## trigonal EuH₂B₂O₃ in P321, No. 150
DFT-r2SCAN results
volume: 8.8 Å^3/atom

## orthorhombic Bi₂MoO₆ in Cmce, No. 64
DFT-r2SCAN results
volume: 13.4 Å^3/atom
experimental value: Bi2MoO6 (Pca21): volume 13.64 Å³/atom (diffraction)

## rhombohedral Ba₃Pb₄Te₅Se₂ in R3̄m, No. 166
r²SCAN+rVV10 results
volume: 36.0 Å^3/atom

## tetragonal LaAlSi in I4₁md, No. 109
DFT-r2SCAN results
volume: 23.0 Å^3/atom

## orthorhombic Rb₂CrMnAs₂ in Pccm, No. 49
r²SCAN+rVV10 results
volume: 26.1 Å^3/atom

## LaAuBr6 in C2, no spin
r²SCAN+rVV10 results
volume: 34.6 Å^3/atom

## orthorhombic KThF₅ in P2₁2₁2₁, No. 19
DFT-r2SCAN results
volume: 14.6 Å^3/atom

## CaMg2Cu3As3 in Amm2
DFT-HSE06 results
volume: 17.2 Å^3/atom

## tetragonal Ti₂AgAl in P4/mmm, No. 123
optB86b-vdW results
volume: 16.2 Å^3/atom

## tetragonal Rb₂CuCoCl₆ in P4/mmm, No. 123
r²SCAN+U+rVV10 results
volume: 23.0 Å^3/atom

## cubic MgNi₃O₄ in Pm3̄m, No. 221
r²SCAN+U results
volume: 9.2 Å^3/atom

## orthorhombic K₃ScBi₂ in Ibam, No. 72
r²SCAN+rVV10 results
volume: 40.9 Å^3/atom

## trigonal Re₃BC in P3̄m1, No. 164
DFT-r2SCAN results
volume: 11.1 Å^3/atom

## Cs2P4O11 in C2
DFT-r2SCAN results
volume: 18.4 Å^3/atom

## orthorhombic Cr₃O₈ in Pnnm, No. 58
r²SCAN+U results
volume: 13.9 Å^3/atom

## MnBe2 in Fd-3m
DFT-r2SCAN results
volume: 9.4 Å^3/atom